Benchmark for UFeC2 (P4/nmm)

### Lattice constant a
| source | value | notes |
|---|---|---|
| r2SCAN | 3.518 Å | calculated |
| measured | 3.524 Å | tetragonal ScCoC2 type, powder XRD |

### Density
| source | value | notes |
|---|---|---|
| r2SCAN | 11.39 g/cm³ | calculated |
| measured | 11.52 g/cm³ | tetragonal, X-ray |

### Lattice constant c
| source | value | notes |
|---|---|---|
| r2SCAN | 7.028 Å | calculated |
| measured | 7.42 Å | tetragonal ScCoC2 type, powder XRD |